Li₃NiC₄ [Immm, No. 71] | PET-OMat-S (machine-learned potential) (remark: without LO-TO splitting) | ω_max(Γ) 1807 cm⁻¹
ZrSi₄Ge₅ [I4̄m2, No. 119] | SevenNet-0 (machine-learned potential) (remark: without LO-TO splitting) | ω_max(Γ) 346 cm⁻¹
Ge₂Si [I4̄m2, No. 119], ε_biax = -1% in the (110) plane | PET-MAD-S 1.6 (machine-learned potential) (remark: without LO-TO splitting) | ω_max(Γ) 403 cm⁻¹
TiSiC2 [P63mc] | SevenNet-l3i5 (machine-learned potential) (remark: without LO-TO splitting) | ω_max(Γ) 790 cm⁻¹
ordered Ge₀.₆₂₅Si₀.₃₇₅ [P3m1, No. 156] | GFN1-xTB (tight binding) (remark: without LO-TO splitting) | ω_max(Γ) 430 cm⁻¹
β-BaCu₂S₂ | DFT (PBEsol) (remark: without LO-TO splitting) | ω_max(Γ) 301 cm⁻¹
ZnAl₂SnO₆ [P3̄m1, No. 164] | PBE+D3(BJ) (remark: without LO-TO splitting) | ω_max(Γ) 851 cm⁻¹
ordered Ga₀.₆Al₀.₄P₀.₂As₀.₈ [R3m, No. 160] | MACE-MPA-0+D3(BJ) (machine-learned potential) (remark: without LO-TO splitting) | ω_max(Γ) 359 cm⁻¹
AlTaO₄ [C2/c, No. 15] | DFT (PBEsol) (remark: without LO-TO splitting) | ω_max(Γ) 801 cm⁻¹
ordered Ti₀.₅Zr₀.₅O₂ [Cmmm, No. 65] | SevenNet-0 (machine-learned potential) (remark: without LO-TO splitting) | ω_max(Γ) 734 cm⁻¹; vs experiment: Ti0.5Zr0.5O2 (zirconium titanate, Zr/Ti disordered, Pbcn): highest zone-centre phonon = 790 cm⁻¹ (powder, Raman spectroscopy)
CsTlHfF₆ [P3m1, No. 156] | DFT (PBEsol) (remark: without LO-TO splitting) | ω_max(Γ) 575 cm⁻¹
Pb₂SnHfO₆ [R3m, No. 160] | SevenNet-0 (machine-learned potential) (remark: without LO-TO splitting) | ω_max(Γ) 751 cm⁻¹
B2 CoAl [Pm3̄m, No. 221], at 15 GPa | EAM (force field) (remark: without LO-TO splitting) | ω_max(Γ) 340 cm⁻¹
epsilon-TiH₂ [I4/mmm, No. 139], ε_biax = +1% in the (110) plane | r2SCAN meta-GGA (remark: without LO-TO splitting) | ω_max(Γ) 1395 cm⁻¹
SrLaZnSbO₆ [F4̄3m, No. 216] | PBEsol+U (remark: without LO-TO splitting) | ω_max(Γ) 782 cm⁻¹
HfSnC₂ [P3m1, No. 156] | PET-OMat-S (machine-learned potential) (remark: without LO-TO splitting) | ω_max(Γ) 658 cm⁻¹
GaCdInO4 [R3m] | DFT (PBEsol) (remark: without LO-TO splitting) | ω_max(Γ) 603 cm⁻¹
AlBiFe₂O₆ [R3, No. 146] | MACE-MPA-0 (machine-learned potential) (remark: without LO-TO splitting) | ω_max(Γ) 579 cm⁻¹
Al3As2P [P3m1] | GFN1-xTB (tight binding) (remark: without LO-TO splitting) | ω_max(Γ) 408 cm⁻¹
Sc₂MgO₄ [R3m, No. 160] | DFT (PBEsol) (remark: without LO-TO splitting) | ω_max(Γ) 650 cm⁻¹
SrCaAsI [Pmm2, No. 25] | DFT (PBEsol) (remark: without LO-TO splitting) | ω_max(Γ) 240 cm⁻¹
In2AsP [P-4m2], +2% uniaxial strain along [001], other dimensions held | PET-OMAD-S (machine-learned potential) (remark: without LO-TO splitting) | ω_max(Γ) 289 cm⁻¹
ordered In₀.₅Ga₁.₅NSb [Cm, No. 8] | MACE-MPA-0 (machine-learned potential) (remark: without LO-TO splitting) | ω_max(Γ) 434 cm⁻¹
TaAs [I4₁md, No. 109], ε_biax = +3% in the (110) plane, all other strains zero | PET-OMat-S (machine-learned potential) (remark: without LO-TO splitting) | ω_max(Γ) 239 cm⁻¹; vs experiment: TaAs (I41md): highest zone-centre phonon = 261 cm⁻¹ (at room temperature, by polarised Raman scattering, on a single crystal)
La₂SSe₂ [P6̄m2, No. 187], ε_biax = -2.4% in the (101̄0) plane | DFT (PBE) (remark: without LO-TO splitting) | ω_max(Γ) 309 cm⁻¹
ordered W₀.₅Mo₀.₅S₂ [P3̄m1, No. 164] | PBE+D3(BJ) (remark: without LO-TO splitting) | ω_max(Γ) 468 cm⁻¹
SbAlPAs [P3m1, No. 156] | PET-OMAD-S (machine-learned potential) (remark: without LO-TO splitting) | ω_max(Γ) 468 cm⁻¹
B2 TiRu [Pm-3m] | PET-MAD-S 1.6 (machine-learned potential) (remark: without LO-TO splitting) | ω_max(Γ) 218 cm⁻¹
MoSSe, 2D sheet, under an in-plane biaxial strain of +1% | DFT (PBEsol) (remark: without LO-TO splitting) | ω_max(Γ) 438 cm⁻¹
GaS [P63mc], on the lattice of GaSe | PBE+D3(BJ) (remark: without LO-TO splitting) | ω_max(Γ) 323 cm⁻¹; vs experiment: unstrained GaS (layered hexagonal, P63/mmc): highest zone-centre phonon = 359 cm⁻¹ (Raman spectroscopy)
nickeline (NiAs) [P6₃/mmc, No. 194], at 7.5 GPa | PET-OMat-S (machine-learned potential) (remark: without LO-TO splitting) | ω_max(Γ) 307 cm⁻¹
Sn2GeSi [P-4m2] | PBE+D3 (remark: doubtful: the k-mesh, or the interpolation on it, may be too coarse; without LO-TO splitting) | ω_max(Γ) 315 cm⁻¹